Simulation summary

[HSE06 hybrid DFT] RhNiCuZn(110) surface (space group F-43m), 8.2 Å film (remark: doubtful: the k-mesh, or the interpolation on it, may be too coarse): work function Φ = 4.56 eV
[EAM (force field)] Ag5Cu4 (space group P-3m1), (10-11) surface, 9.5 Å film: surface formation energy = 0.97 J/m2
[evGW0@r2SCAN] LiNbO3-type ZnGeO3: calculated largest spacing between adjacent energy levels near the Fermi level = 4.176 eV, calculated E_gap (HOMO-LUMO) = 4.176 eV
[MACE-MPA-0 (machine-learned potential)] Sr2ZnIn2 (space group C2/m), neutral Zn vacancy, 30-atom cell, from the pure elements: energy of formation = 1.03 eV
[PBE0-1/3] SrSc2Te4 (space group P21/m), S at the Te position (next to 3 Sc), 1 in 16: calculated largest spacing between adjacent energy levels near the Fermi level = 1.932 eV, calculated E_gap (HOMO-LUMO) = 1.932 eV
[HISS] Ni2AuSe3 (space group P-3m1): electronic density of states near the Fermi level (within about 0.4 eV) = 0.138 states/eV per atom
[HSE06 hybrid DFT] Mg3CrN4 (space group Pmn21), O at the N position (site 2 of 3), 1 in 16: lattice parameter a = 6.534 Å, cell parameter along the b axis = 5.686 Å, c = 5.121 Å, mean dopant–nearest-neighbour distance = 1.846 Å, ΔV_atom/V_atom = -0.050 %
[GW (G0W0@r2SCAN)] ordered Ge0.75Si0.25O2 (space group P2/m): calculated band gap Eg = 5.08 eV
[DFT-LDA] Li2CaGe (space group Fm-3m): V/N = 16.8 A^3/atom
[r2SCAN meta-GGA] K2CaBr4, (100) film, about 12 Å thick (on the ordered crystal's own axes), with I for the outermost Br: valence band maximum below the vacuum level = 6.06 eV
[r2SCAN meta-GGA] PtNi8 (space group I4/mmm), (100) surface, 11.2 Å film: electronic density of states near the Fermi level (within about 0.2 eV) = 1.076 states/eV per atom, near-EF spin polarization = -70.98 %, maximum local spin moment = 0.972 μ_B
[HSE06 hybrid DFT] SrCu4As2 (space group P42/mnm): electronic density of states near the Fermi level (within about 0.4 eV) = 0.141 states/eV per atom
[DFT (PBEsol)] L10 MnAl, Ga at the Al position, 1 in 16: electronic density of states near the Fermi level (within about 0.4 eV) = 0.587 states/eV per atom, near-EF spin polarization = -40.69 %, net spin magnetic moment per cell = 35.95 μ_B, maximum local spin moment = 2.302 μ_B
[PET-OMAD-S (machine-learned potential)] Ca4Sb2N (space group I4/mmm) (remark: without LO-TO splitting): ω_max(Γ) = 374 1/cm
[r2SCAN meta-GGA] ordered Ag2HgGeTe1.5S0.5Se2 (space group P1) (remark: doubtful: it includes the strain energy of another functional's geometry): E_form = -0.19 eV per atom
[HSE06 hybrid DFT] Cu2InAlTe4 (space group I-4): calculated largest spacing between adjacent energy levels near the Fermi level = 1.598 eV, calculated E_gap (HOMO-LUMO) = 1.598 eV
[r2SCAN+SOC] PtNi5Sn2 (space group I4/mmm), Pb substituting for Sn, 1 in 8: electronic density of states near the Fermi level (within about 0.4 eV) = 0.692 states/eV per atom
[DFT-LDA] ScAg2Zn(110) surface (space group P4mm), 11.7 Å film: electronic density of states near the Fermi level (within about 0.2 eV) = 0.624 states/eV per atom
[r2SCAN meta-GGA] Sr4Cu2Al3 (space group C2/m), (010) surface, 8.0 Å film: surface formation energy = 0.77 J/m2
[HSE06 hybrid DFT] FePt3Ni4(010) surface (space group Immm), 3.7 Å film: work function Φ = 4.83 eV
[r2SCAN meta-GGA] AgCuS (space group Pnma): calculated direct gap Eg,dir = 0.647 eV; vs experimental value: AgCuS (room-temperature orthorhombic (beta), Cmc21): band gap 1.25 eV (powder, 300 K, diffuse reflectance)
[r2SCAN meta-GGA] MgCdZnSe3 (space group Cm): lattice parameter a = 13.87 Å, cell parameter along the b axis = 4.168 Å, c = 5.930 Å
[rVV10] TiSn2TaS8 (space group P2/m), 2D form, 2 layers (remark: doubtful: the cells may differ in a second way, such as a distortion that only some of them made, so their differences needn't come from the stated change): work function Φ = 5.99 eV
[HSE06 hybrid DFT] L12 MnNi3 (space group Pm-3m) (remark: doubtful: the average over energy may be far from the value at the Fermi level itself, and can even change the other way): electronic density of states near the Fermi level (within about 0.4 eV) = 0.334 states/eV per atom, near-EF spin polarization = -35.41 %
[r2SCAN meta-GGA] TiMo3Ga2C2 (space group P3m1), Mn at the Mo position (site 2 of 3), 1 in 12: ΔE_sub = -0.23 eV
[HSE06 hybrid DFT] SrSeO3(001) surface (space group P21/m), 6.2 Å film: calculated direct gap Eg,dir = 5.667 eV
[DFT (PBEsol)] TiRhCoSn (space group F-43m) (remark: not the ground state): E_form = -0.53 eV per atom
[v2-sregTM] ordered Sn2.5Ge0.5N4 (space group R-3m): harmonic mean of the directional hole effective masses = 0.815 m₀
[WC] CV2 (space group P-3m1): electronic density of states near the Fermi level (within about 0.4 eV) = 0.647 states/eV per atom
[r2SCAN+rVV10] CoPTe (space group Pmn21), neutral P vacancy, 24-atom cell, from the pure elements (remark: doubtful: it includes the strain energy of another functional's geometry): energy of formation = 2.49 eV
[HSE06 hybrid DFT] CdS(11-20) surface (space group R3m), 8.2 Å film: surface formation energy = 0.38 J/m2
[rev-vdW-DF2] ordered Mg2Al1.5Ga0.5S5 (space group Cm): V/N = 20.0 A^3/atom